DFT (PBE) gives Pt3Cu [Pmmm] (at 7.5 GPa) a lowest optical phonon at the zone centre (negative if imaginary) of 70.60 cm⁻¹.

DFT (PBEsol) predicts that a nanosheet of HfSn₃Se₆S₂ (-1.5% equibiaxial in-plane strain) has a mean distance to the nearest neighbour of 2.627 Å, a height between the outermost atoms of 3.274 Å, a shortest distance from Sn to its first shell of neighbours of 2.597 Å and a longest distance from Sn to its first shell of neighbours of 2.696 Å.

DFT (PBEsol) gives orthorhombic SnGeSi₂O₈ [Cmm2, No. 35] (+1.2% axial strain in the [100] direction) a longest distance from Si to its first shell of neighbours of 1.900 Å.

Experiment gives unstrained TiO2 (rutile, P42/mnm) a smallest direct gap of 3.2 eV. DFT-LDA predicts that tetragonal titanium dioxide (TiO₂) [P4₂/mnm, No. 136] (lattice fixed to that of GeO₂) has a calculated smallest direct gap of 1.972 eV.

PBE+D3(BJ) predicts that hexagonal MoReS₃Se [P6̄m2, No. 187] has a formation energy of -0.63 eV per atom.

DFT (PBE) predicts that infinite-layer CaCuO₂ (under biaxial strain of +2.4% in the (001) plane) has a density of states within about 0.2 eV of the Fermi level of 0.220 states/eV per atom, a mean Fermi velocity of 5.653 10⁵ m/s, an energy relative to the unstrained cell of 17.67 meV/atom and a mean in-plane stress, positive in tension of 9.153 GPa.

DFT (PBEsol) gives tetragonal Ba₂HfZrO₆ [P4/mmm, No. 123] a lattice constant a of 4.164 Å, a lattice constant c of 8.330 Å, a density of 7.363 g/cm³ and a mean distance to the nearest neighbour of 2.249 Å.

DFT (PBEsol) predicts that Co2PAs2Cl [P21] (+3.6% shear strain between [001] and [010]) has an energy relative to the unstrained cell of 3.960 meV/atom and a shear stress of 2.389 GPa.

In experiments on MgTe (F-43m), the band gap is 3.6 eV. PBE0@PBE predicts that zincblende magnesium telluride has a calculated band gap of 3.76 eV.

LAK gives monoclinic SnGe₃Se₄ [Pm, No. 6] (+3.38% shear deformation between [010] and [001]) a calculated band gap of 0.89 eV.

PET-OMat-S (machine-learned potential) gives orthorhombic In₄PAs₂Sb [Pmm2, No. 25] (remark: without LO-TO splitting) a highest zone-center phonon of 285 cm⁻¹.

DFT (PBE) predicts that trigonal La₃Ti₂AlO₉ [P3̄m1, No. 164] (+4.5% shear deformation between [0001] and [112̄0]) has a mean distance to the nearest neighbour of 2.071 Å, a shortest distance from Al to its first shell of neighbours of 1.857 Å and a longest distance from Al to its first shell of neighbours of 1.938 Å.

DFT-LDA gives orthorhombic Sn₂PI [Pmc2₁, No. 26] (biaxially strained by -2.25% in the (100) plane, cell otherwise fixed) a density of states at the Fermi level of 0.252 states/eV per atom.

SevenNet-0 (machine-learned potential) gives TaNiSi [F-43m] (on the lattice of VNiSi) (remark: without LO-TO splitting) a highest zone-center phonon of 358 cm⁻¹.

MACE-MPA-0 (machine-learned potential) gives cubic CaSrRu₂O₆ [Fm3̄m, No. 225] (remark: without LO-TO splitting) a highest zone-center phonon of 706 cm⁻¹.

DFT (PBE) predicts that orthorhombic Ba₂SrSn₃O₉ [Cmmm, No. 65] has an electron effective mass of 0.16 electron masses.

MACE-MPA-0 (machine-learned potential) predicts that trigonal TaCrMoC₃ [P3m1, No. 156] has a formation energy of -0.15 eV per atom.

In the lab, ZnTe (P63mc) shows a band gap of 2.3 eV (nanostructure, micro-photoluminescence of single nanowires at room temperature). HSE06 hybrid DFT predicts that hexagonal zinc telluride [P6₃mc, No. 186] (at 4 GPa) has a calculated smallest direct gap of 2.571 eV.

PBEsol+D3(BJ) gives trigonal cadmium germanium nitride (CdGeN₂) [P3m1, No. 156] (under biaxial strain of +3% in the (101̄0) plane) (remark: doubtful: the gap is so narrow that the bands may be crossed or inverted) a calculated band gap of 0.03 eV.

SevenNet-l3i5 (machine-learned potential) gives orthorhombic TaNb₃As₂P₂ [Pmm2, No. 25] (remark: without LO-TO splitting) a highest zone-center phonon of 341 cm⁻¹.

PBEsol+D3(BJ) gives rhombohedral Al₅P₃As₂ [R3m, No. 160] a hole mass (harmonic mean over directions) of 0.303 m_e.

rSCAN predicts that orthorhombic CuFeBr₄ [Cmmm, No. 65] (remark: doubtful: it includes the strain energy of another functional's geometry) has a formation energy of -0.66 eV per atom.

As measured, BN (hexagonal (h-BN), P63/mmc) has a smallest direct gap of 6.4 eV (film, 300 K, photocurrent spectroscopy). r2SCAN+rVV10 predicts that BN [P-6m2] (+4.5% biaxial strain in the (0001) plane, other dimensions held) has a calculated smallest direct gap of 4.691 eV.

MACE-MPA-0 (machine-learned potential) gives cubic Na₃AgO [Pm3̄m, No. 221] (under biaxial strain of -0.8% in the (001) plane) (remark: without LO-TO splitting) a highest zone-center phonon of 297 cm⁻¹.